DFT results

At the DFT-HSE06 level, tetragonal PbRu2NbO6 [P4/mmm] (remark: doubtful) shows a magnetic moment of 0.1 μB/atom.
According to PET-OMat-S (machine-learned potential), TiCrN2 [P3m1] has a volume of 11 Å³/atom.
At the PET-MAD-S 1.6 (machine-learned potential) level, hexagonal Y3GeF5 [P-62m] shows an elastic constant C44 of 11.45 GPa.
At the LAK level, hexagonal Nb5P6 [P6_3/mcm] shows a density of states within about 0.4 eV of the Fermi level of 0.413 states/eV per atom.
At the DFT-r2SCAN level, hexagonal InCuGa2O4 [P-6m2] (remark: doubtful: so small a gap may close between the k-points) shows a calculated band gap of 0.1 eV.
At the DFT-PBE level, tetragonal LuTaO4 [P-4m2] (external pressure of 3 GPa) shows a volume of 11 Å³/atom. Experimentally, LuTaO4 (P2/c) at ambient pressure has a volume of 11.92 Å³/atom (diffraction).
At the SevenNet-l3i5 (machine-learned potential) level, trigonal GaAlNP [P3m1] (under biaxial strain of -0.8% in the (0001) plane) (remark: without LO-TO splitting) shows a highest zone-center phonon of 624 cm-1.
At the GW (G0W0@PBE) level, trigonal Ga3P2As [P3m1] (in the Al3P2As lattice) shows a calculated smallest direct gap of 2.099 eV.
According to DFT-PBE, tetragonal Ga3Al [P4/mmm] (remark: doubtful) has a mean Fermi velocity of 11.46 10⁵ m/s.
At the SevenNet-l3i5 (machine-learned potential) level, GdGaO3 [C2/m] shows a lowest optical phonon at the zone centre (negative if imaginary) of -68.47 cm⁻¹.
According to DFT-PBEsol, cubic NiSi2 [Fm-3m] (under uniaxial strain of -3% in the [001] direction) has a density of 4.905 g/cm³, a mean distance to the nearest neighbour of 2.330 Å, a shortest distance from Si to its first shell of neighbours of 2.330 Å, a longest distance from Si to its first shell of neighbours of 2.330 Å and a mean transverse strain of 1.254 %. Measurements on unstrained NiSi2 (cubic, Fm-3m) find a density of 4.83 g/cm³ (298 K).
According to DFT-PBE, tetragonal Sr3TiMoO7 [I4mm] (under biaxial strain of +3% in the (100) plane) has a volume of 14 Å³/atom.
At the DFT-PBE level, orthorhombic AlCu [Pmmn] (under biaxial strain of +3.6% in the (010) plane) shows a lowest optical phonon at the zone centre (negative if imaginary) of 125.6 cm⁻¹.
At the vdW-DF-cx level, cubic TiCo [Pm-3m] shows a magnetic moment of 0.3 μB/atom.
At the SCAN level, orthorhombic In2GaP3 [Imm2] shows a calculated smallest direct gap of 1.240 eV.
At the DFT-PBEsol level, trigonal TaMoCN [P3m1] shows a density of states within about 0.2 eV of the Fermi level of 0.260 states/eV per atom.